{"formula": "Li₂NbBiO₆", "sg": "No. 146", "case": "(0001) plane strained biaxially by +3.6%, remaining dimensions unchanged", "xc": "DFT-PBEsol", "energy relative to the unstrained structure [meV atom⁻¹]": 15.93, "mean in-plane stress (negative in compression) [GPa]": 6.043}
{"formula": "Mn₂PdZn", "sg": "No. 123", "case": "(001) in-plane biaxial strain of -1.2%", "xc": "PET-OMat-S (machine-learned potential)", "remark": "not the ground state", "V/N [Å^3/atom]": 14.6}
{"formula": "LaB₁₂Sn", "sg": "No. 123", "xc": "MACE-MPA-0 (machine-learned potential)", "isotropic shear modulus μ (Hill approximation) [GPa]": 76.32, "Hill-averaged Young's modulus [GPa]": 200.9, "C11 [GPa]": 351.4, "C12 [GPa]": 90.31, "C13 [GPa]": 92.82, "C33 [GPa]": 384.4}
{"formula": "CdHgZnS₃", "sg": "No. 156", "xc": "PBE0@PBE", "calculated bandgap [eV]": 2.23}
{"formula": "FeRu", "sg": "No. 129", "case": "(001) in-plane biaxial strain of +3%", "xc": "DFT-PBEsol", "lattice strain Δd/d_0 of the (001) planes [%]": -3.614}
{"formula": "Cs₂SnI₆ (cesium hexaiodostannate(IV))", "sg": "No. 225", "case": "under uniaxial strain of +1% in the [001] direction", "xc": "DFT-HSE06", "calculated bandgap [eV]": 0.97}
{"formula": "GeSb2STe3", "case": "sheet, -3% uniaxial strain in its plane, at right angles to a shortest lattice vector", "xc": "GLLB-SC", "effective mass of electrons [m0]": 0.29}
{"formula": "wurtzite AlN", "sg": "P63mc", "case": "+0.5% uniaxial strain along [0001]", "observed": "unstrained AlN (P63mc): volume = 10.43 Å³/atom (diffraction)", "xc": "SevenNet-l3i5+D3(BJ) (machine-learned potential)", "V/N [Å^3/atom]": 10.4}
{"formula": "RhCo", "sg": "No. 187", "case": "(0001) plane strained biaxially by +3%, remaining dimensions unchanged", "xc": "MS2", "D(E) averaged from about 0.2 eV below to about 0.2 eV above E_F [states/eV per atom]": 0.899, "average Fermi velocity [10⁵ m/s]": 3.951, "electron spin polarization in an energy window around E_F [%]": -40.92, "largest single-site spin moment (m_max) [μB]": 2.110}
{"formula": "Zn5S3Te2", "sg": "C2", "xc": "DFT-PBEsol", "hole effective mass (harmonic mean over directions) [m0]": 0.304}
{"formula": "SnGeSbGaTe₅", "sg": "No. 156", "xc": "rVV10", "E_form [eV per atom]": -0.16}
{"formula": "HfTi3N4", "sg": "P4/mmm", "xc": "revPBE", "calculated bandgap [eV]": 0.00}
{"formula": "In", "sg": "I41/amd", "observed": "In (face-centred tetragonal, I4/mmm): density = 7.3 g/cm³ (293.2 K)", "xc": "DFT-r2SCAN", "volumetric mass density [g cm⁻³]": 6.955, "mean nearest-neighbor separation [Å]": 3.061, "lattice constant a [Å]": 5.920, "cell length c [Å]": 3.129, "mean distance between the indium site and the 6 closest atoms [Å]": 3.084}
{"formula": "A15 Mo₃Ge", "xc": "MACE-MPA-0 (machine-learned potential)", "V/N [Å^3/atom]": 15.3}
{"formula": "ScInN₂", "sg": "No. 12", "xc": "r2SCAN+rVV10", "effective mass of electrons [m0]": 0.42}
{"formula": "KScPb₂S₆", "sg": "No. 38", "xc": "DFT-PBEsol", "remark": "doubtful", "hole effective mass (harmonic mean over directions) [m0]": 0.348}
{"formula": "AgSnF6", "sg": "P-1", "case": "-3% biaxial strain in the (001) plane", "xc": "DFT (LDA)", "D(E) averaged from about 0.2 eV below to about 0.2 eV above E_F [states/eV per atom]": 0.609, "energy relative to the unstrained structure [meV atom⁻¹]": 4.577, "mean in-plane stress (negative in compression) [GPa]": -1.496}
{"formula": "Co₂PtNi", "sg": "No. 65", "xc": "DFT-PBE", "volumetric mass density [g cm⁻³]": 12.54, "mean nearest-neighbor separation [Å]": 2.557, "lattice constant a [Å]": 5.115, "b lattice parameter [Å]": 7.368, "cell length c [Å]": 2.612, "mean distance between the nickel site and the 12 closest atoms [Å]": 2.592}
{"formula": "Hf₂Sn₂Se₃S₅", "sg": "No. 8", "case": "sheared by +1.5% between the [010] and [100] axes", "xc": "optB88-vdW", "energy relative to the unstrained structure [meV atom⁻¹]": 0.519, "shear stress τ [GPa]": 0.453}
{"formula": "wurtzite magnesium telluride", "observed": "volume = 33.00 Å³/atom (diffraction)", "xc": "SevenNet-0+D3(BJ) (machine-learned potential)", "V/N [Å^3/atom]": 33.0}
{"formula": "NbP (niobium monophosphide)", "sg": "No. 109", "case": "(001) in-plane biaxial strain of +0.75%", "xc": "DFT-PBE", "V/N [Å^3/atom]": 16.1}
{"formula": "NbTiGe₂", "sg": "No. 65", "xc": "r2SCAN+rVV10", "remark": "doubtful: it includes the strain energy of another functional's geometry", "E_form [eV per atom]": -0.39}
{"formula": "SnWO5", "sg": "Pmn21", "case": "-3.6% uniaxial strain along [001], other dimensions held", "xc": "DFT-PBEsol", "remark": "doubtful", "energy relative to the unstrained structure [meV atom⁻¹]": 15.10}
{"formula": "Ge₂SbGaTe₅", "sg": "No. 156", "case": "P3m1-ordered, unlike-pair fraction 20%", "xc": "DFT (LDA)", "D(E) averaged from about 0.4 eV below to about 0.4 eV above E_F [states/eV per atom]": 0.394}